Computed values

[AM05] Al1 As2 Ga1 (No. 25), in the unit cell of GaAlP₂: calculated minimum direct energy gap = 1.227 eV
[HSE06] Ti1 V3 (No. 129): calculated E_g = 0.00 eV
[rVV10] Pb2 Pt1 S6 (No. 12): ρ = 6.646 g/cm^3, mean nearest-neighbour (NN) spacing = 2.577 angstrom, a-axis lattice constant = 12.31 angstrom, unit-cell parameter b = 3.848 angstrom, length of lattice vector c = 8.484 angstrom, angle between the a and c axes of the conventional cell = 94.44 degrees
[rSCAN] Al1 As4 N1 Sb4 (No. 82), +0.5% [110] uniaxial strain: electronic DOS in a window of about ±0.2 eV centered on the Fermi energy = 0.077 states/eV per atom
[EAM (force field)] W5Mo4 (I4/mmm), -3% biaxial strain in the (100) plane: strain energy = 48.05 meV per atom, mean biaxial stress (tension positive) = -16.08 GPa
[SCAN+rVV10] Se1 Ta2 (No. 129), +2% isotropic strain within the (001) plane: electronic DOS in a window of about ±0.2 eV centered on the Fermi energy = 0.527 states/eV per atom, strain energy = 15.48 meV per atom, mean biaxial stress (tension positive) = 6.780 GPa
[r2SCAN] C1 Hf1 In1 Sc2 (No. 123), +0.5% [110] uniaxial strain: mean atomic volume = 18.5 Å3/atom
[HSE06] Cd1 Sb4 Zn1 (No. 7): calculated E_g = 1.18 eV
[PBEsol] EuGe2-type barium disilicide: electronic DOS in a window of about ±0.2 eV centered on the Fermi energy = 0.381 states/eV per atom, average v_F = 5.747 10⁵ m/s, Drude plasma energy ħω_p averaged over directions = 4.140 eV, intraband plasma frequency ω_p (E ∥ ab) = 4.412 eV, Drude plasma energy ħω_p along the c axis = 3.533 eV, direction-averaged resistivity scaling figure of merit (ρ_0λ) = 19.78 10⁻¹⁶ Ω m²
[r2SCAN] Ta2O5 (Cmmm): mean atomic volume = 13.8 Å3/atom; vs lab value: Ta2O5 (Pmmm): volume = 12.73 Å³/atom (diffraction)
[PBEsol] Zn2Sb2O7 (C2/m): E_form = -1.30 eV/atom
[DD-RSH-CAM] Ga3 Ge2 O14 Sb1 Sr3 (No. 150), +1.5% isotropic strain within the (0001) plane: calculated minimum direct energy gap = 7.170 eV